First-principles data

[r2SCAN+rVV10] V3K2Te6 in C2/m (remark: the magnetic order is undecided): largest atomic moment = 2.01 μB, magnetisation = 0.19 T, size of the spin polarisation at Fermi level = 69 %, lead of parallel spins over the best other order = 1 meV per magnetic atom
[r2SCAN+rVV10] PdCo3Te8 in P2/m (remark: the magnetic order is undecided): largest atomic moment = 1.33 μB, magnetisation = 0.16 T, size of the spin polarisation at Fermi level = 7 %, lead of parallel spins over the best other order = 5.2 meV per magnetic atom
[DFT (r2SCAN)] Ni6O7 in P-1 (remark: the magnetic order is undecided): largest atomic moment = 1.58 μB, magnetisation = 0.00 T, lead of parallel spins over the best other order = -93 meV per magnetic atom
[DFT (r2SCAN)] Fe2Be in I4/mcm: largest atomic moment = 2.67 μB, magnetisation = 1.87 T, size of the spin polarisation at Fermi level = 34 %, lead of parallel spins over the best other order = 177 meV per magnetic atom
[r2SCAN+U+rVV10] delafossite cuprous chromite: largest atomic moment = 2.42 μB, magnetisation = 0.00 T, lead of parallel spins over the best other order = -10.4 meV per magnetic atom [observed: ordered moment 2.8 μB (single crystal, for Cr, 5 K, neutron diffraction)]
[DFT (r2SCAN)] VSr3O6 in P-1: largest atomic moment = 0.50 μB, magnetisation = 0.04 T, size of the spin polarisation at Fermi level = 2 %
[r2SCAN+U] iron(II) titanate in Cc: largest atomic moment = 3.40 μB, magnetisation = 0.00 T, lead of parallel spins over the best other order = -22 meV per magnetic atom [observed: FeTiO3 (ilmenite, R-3): ordered moment 4 μB (for Fe)]
[hybrid DFT (HSE06)] V3Si2O8 in Cmce: largest atomic moment = 2.04 μB, magnetisation = 0.00 T, lead of parallel spins over the best other order = -107 meV per magnetic atom
[DFT (r2SCAN)] gamma′-NiFe3N: largest atomic moment = 2.57 μB, magnetisation = 1.94 T, size of the spin polarisation at Fermi level = 72 %, lead of parallel spins over the best other order = 102 meV per magnetic atom [observed: saturation moment per atom 1.44 μB]
[r2SCAN+U] NiCu2SiO5 in C2/m (remark: the magnetic order is undecided): largest atomic moment = 1.65 μB, magnetisation = 0.00 T, lead of parallel spins over the best other order = -16 meV per magnetic atom
[DFT (r2SCAN)] La3SiN in Pnma: largest atomic moment = 0.07 μB, magnetisation = 0.06 T, size of the spin polarisation at Fermi level = 6 %
[r2SCAN+U] WTaO5 in C2/c: largest atomic moment = 0.41 μB, magnetisation = 0.00 T, lead of parallel spins over the best other order = -6 meV per magnetic atom
[DFT (r2SCAN)] Ta4Ti in R-3m (remark: the magnetic order is undecided): largest atomic moment = 0.33 μB, magnetisation = 0.06 T, size of the spin polarisation at Fermi level = 4 %, lead of parallel spins over the best other order = 3 meV per magnetic atom
[r2SCAN+U] alpha-manganese molybdate in C2/m: largest atomic moment = 4.16 μB, magnetisation = 0.00 T, lead of parallel spins over the best other order = -4 meV per magnetic atom
[r2SCAN+U+rVV10] W5Li7O16 in P1: largest atomic moment = 0.58 μB, magnetisation = 0.00 T
[DFT (r2SCAN)] FeNiLaCaO6 in Pc: largest atomic moment = 2.76 μB, magnetisation = 0.53 T, lead of parallel spins over the best other order = 29 meV per magnetic atom
[DFT (r2SCAN)] AgCr5S8 in Cm (remark: the magnetic order is undecided): largest atomic moment = 2.79 μB, magnetisation = 0.66 T
[hybrid DFT (HSE06)] BaMgFe4O7 in Cc: largest atomic moment = 3.73 μB, magnetisation = 0.56 T, lead of parallel spins over the best other order = -94 meV per magnetic atom
[DFT (r2SCAN)] Ni2PtGa in P4/mmm: largest atomic moment = 0.51 μB, magnetisation = 0.22 T, size of the spin polarisation at Fermi level = 55 %, lead of parallel spins over the best other order = 37 meV per magnetic atom
[r2SCAN+U+rVV10] Fe2Sr3O5Br2 in I4/mmm: largest atomic moment = 3.75 μB, magnetisation = 0.00 T, lead of parallel spins over the best other order = -299 meV per magnetic atom [observed: ordered moment 4.08 μB (for Fe, 4 K, neutron powder diffraction)]
[DFT (r2SCAN)] FeRe3 in Pm-3m: largest atomic moment = 2.24 μB, magnetisation = 0.36 T, size of the spin polarisation at Fermi level = 18 %, lead of parallel spins over the best other order = 15 meV per magnetic atom
[DFT (r2SCAN)] PdFe3N in Pm-3m: largest atomic moment = 2.70 μB, magnetisation = 1.80 T, size of the spin polarisation at Fermi level = 80 %, lead of parallel spins over the best other order = 114.8 meV per magnetic atom
[r2SCAN+U] CaFeO5As in P-1: largest atomic moment = 3.83 μB, magnetisation = 0.00 T, lead of parallel spins over the best other order = -140 meV per magnetic atom
[hybrid DFT (HSE06)] mullite-type Mn2YO5: largest atomic moment = 3.25 μB, magnetisation = 0.00 T, lead of parallel spins over the best other order = -15 meV per magnetic atom [observed: Mn2YO5 (phase not stated): ordered moment 2.78 μB (for Mn, 4.2 K, Mn4+ site, helical order, neutron diffraction)]